First-principles data

bismuth oxide BiO<sub>2</sub> in C2/c, #15, uniaxial strain ε = -0.8% along [100] | r2SCAN | computed direct band gap: 1.768 eV; vs observed: unstrained BiO2 (C2/c): band gap = 2.0 eV (powder)
rock-salt TiN in Fm-3m, +2.4% biaxial strain in the (111) plane, other dimensions held | MACE-MPA-0 (machine-learned potential) | energy difference ΔE with respect to the unstrained lattice: 18.87 meV/atom | direction-averaged in-plane stress σ<sub>ip</sub> (positive for tension): 12.73 GPa
zinc-blende BP, uniaxial strain ε = -2.4% along [001] | AM05 | cell volume per atom: 11.4 Å3/atom; vs observed: unstrained BP (F-43m): volume = 11.77 Å³/atom (diffraction)
ScAl2N3 in P-6m2 | r2SCAN | computed direct band gap: 3.056 eV
Ta5Rh in P4/mmm | PET-OMat-S (machine-learned potential) | elastic stiffness coefficient c<sub>44</sub>: 67.42 GPa | Voigt-Reuss-Hill Poisson ratio ν<sub>VRH</sub>: 0.376 | polycrystalline longitudinal sound velocity: 4.130 km/s | transverse acoustic velocity v<sub>T</sub> in polycrystalline form: 1.840 km/s | elastic-constant Debye temperature T<sub>D</sub>: 237.9 K
Zn<sub>4</sub>Cd<sub>2</sub>Se<sub>4</sub>STe in P1, #1, constrained to the Mg<sub>2</sub>Zn<sub>4</sub>Se<sub>4</sub>STe lattice | DD-r2SCANH | computed direct band gap: 2.688 eV
Sr2PBr in I41/amd | PET-OMAD-S (machine-learned potential) | cell volume per atom: 30.1 Å3/atom
CoPtO<sub>2</sub> delafossite, +1.5% (10-10) biaxial strain | PET-OMat-S (machine-learned potential) | cell volume per atom: 10.7 Å3/atom
VO<sub>2</sub>(R) | LDA | net spin moment: 0.27 μB/atom
lutetium rhodium platinum boride LuRh<sub>2</sub>PtB in P4/mmm, #123 | rev-vdW-DF2 | formation enthalpy: -0.83 eV atom⁻¹
MoRh2Si in P4/mmm | HSE06 | cell volume per atom: 13.3 Å3/atom
ordered In<sub>0.8</sub>Ga<sub>0.2</sub>P<sub>0.2</sub>As<sub>0.8</sub> in Imm2, #44, -2.4% uniaxial deformation along [010], cell otherwise fixed | r2SCAN | computed energy band gap: 0.35 eV
InGaBP3 in Imm2 | PBEsol (remark: doubtful: the gap is so narrow that the bands may be inverted) | conduction-band effective mass: 0.31 m0
Sr<sub>2</sub>Au intermetallic in I4/mmm, #139 | r2SCAN+SOC | avg. Fermi velocity v<sub>F</sub>: 4.222 10⁵ m/s
strontium silver gold antimonide Sr<sub>2</sub>AgAu<sub>4</sub>Sb<sub>3</sub> in P-4m2, #115, constrained to the Ba<sub>2</sub>AgAu<sub>4</sub>Sb<sub>3</sub> lattice | PET-MAD-S 1.6 (machine-learned potential) (remark: without LO-TO splitting) | highest optical phonon frequency at Γ: 160 cm-1
Ga<sub>5</sub>N<sub>2</sub>P<sub>3</sub> in R3m, #160 | PET-MAD-S 1.6 (machine-learned potential) | formation enthalpy: -0.34 eV atom⁻¹
ordered Sr<sub>0.5</sub>Ca<sub>0.5</sub>La<sub>2</sub>InN in I4/mmm, #139, uniaxial strain ε = +3.6% along [110] | HSE06 | computed energy band gap: 0.00 eV
lithium iridium telluride LiIrTe<sub>2</sub> in P-3m1, #164 | r2SCAN | minimum optical phonon frequency ω<sub>min</sub> at the Γ point (imaginary modes negative): 146.8 cm-1
ordered In<sub>0.25</sub>Al<sub>0.75</sub>P<sub>0.5</sub>Sb<sub>0.5</sub> in R3m, #160, +1% (0001) biaxial strain | PBEsol+D3(BJ)+SOC | computed direct band gap: 0.310 eV
L10 MnPt, uniaxial strain ε = +1.6% along [001] | HSE06 (remark: doubtful: the run may have ended in a false, metastable or unconverged electronic or spin state) | D(E) averaged from about 0.4 eV below to about 0.4 eV above E<sub>F</sub>: 0.257 states/eV per atom | highest phonon frequency at q = 0 for the cell used in the calculation: 226.3 cm-1 | largest local magnetic moment (spin contribution): 4.416 μB; vs observed: unstrained MnPt (P4/mmm): ordered moment = 4.3 μB (for Mn, atomically ordered)
magnesium silver gallium selenide MgAgGaSe<sub>3</sub> in Cm, #8 | rMS-RPBEl | harmonic average of the effective mass of holes over crystal directions: 0.854 m0
Cu2SiTeS2 in Cc | PET-OMat-S (machine-learned potential) | bulk modulus B: 67 GPa
MgK2ZnF6 in Fm-3m | GAM | bulk modulus B: 70 GPa
gold aluminum sulfide AuAlS<sub>2</sub> in Ibam, #72 | HSE06+D3(BJ) | computed energy band gap: 2.07 eV